Computed values

With PET-MAD-S 1.6 (machine-learned potential), we obtain for HfSiO4 (R-3m, #166) (+1.5% biaxial strain in the (0001) plane) a volume of 23.2 Å³ per atom. When unstrained HfSiO4 (I41/amd) is measured, the volume is 10.73 Å³/atom (diffraction). With DFT (PBEsol), we obtain for ScInTiSiO7 (P1) a volume of 12.6 Å³ per atom. With PET-OMat-S (machine-learned potential), we obtain for GaInAg2S4 (I-4, #82) (-1.6% uniaxial strain along [001]) a volume of 23.6 Å³ per atom. Calculations on ordered Sn0.3Ge0.4Si0.3 (Cm, #8) (+3% biaxial strain in the (11-20) plane) with revTPSS yield a volume of 26.5 Å³ per atom. Calculations on TaLuO4 (P-4m2, #115) with DFT (PBE) yield a volume of 11.2 Å³ per atom. In experiments on TaLuO4 (P2/c), the volume is 11.92 Å³/atom (diffraction). Calculations on hexagonal close-packed Zn with DFT (PBE) yield a volume of 13.7 Å³ per atom. In the lab, it shows a volume of 15.21 Å³/atom (diffraction). Calculations on ordered Ge0.25Si0.75O2 (C2/m, #12) (at 6 GPa) with DFT (PBEsol) yield a volume of 8.1 Å³ per atom. Calculations on wurtzite BeTe with DFT (PBEsol) yield a volume of 22.1 Å³ per atom. With DFT (PBEsol), we obtain for Pt3Cd3Sn2 (Pm) a volume of 19.2 Å³ per atom. With r2SCAN meta-GGA, we obtain for TiZr2HfO8 (P2, #3) (P2 order with 25% unlike pairs) a volume of 13.5 Å³ per atom. Calculations on Ni5PdFeMn (Amm2, #38) (-1.2% uniaxial strain along [010]) with DFT (PBE) yield a volume of 11.9 Å³ per atom. With DFT (PBEsol), we obtain for NaHg2 (Fd-3m) (at 2.5 GPa) a volume of 23.6 Å³ per atom. Measurements on NaHg2 (P6/mmm) at ambient pressure find a volume of 23.58 Å³/atom (diffraction). Calculations on Ta2O4S (C2/m, #12) (at 6 GPa) with DFT (PBEsol) yield a volume of 19.9 Å³ per atom. With DFT (PBEsol), we obtain for PtPdSi (Pm) (+2.25% biaxial strain in the (001) plane) a volume of 14.3 Å³ per atom. With r2SCAN+rVV10, we obtain for 1T-HfSe2 (P-3m1, #164) (+0.5% biaxial strain in the (0001) plane) a volume of 25.4 Å³ per atom. Calculations on SnCu2Ag (Amm2, #38) (+2% biaxial strain in the (100) plane) with SevenNet-0 (machine-learned potential) yield a volume of 16.4 Å³ per atom.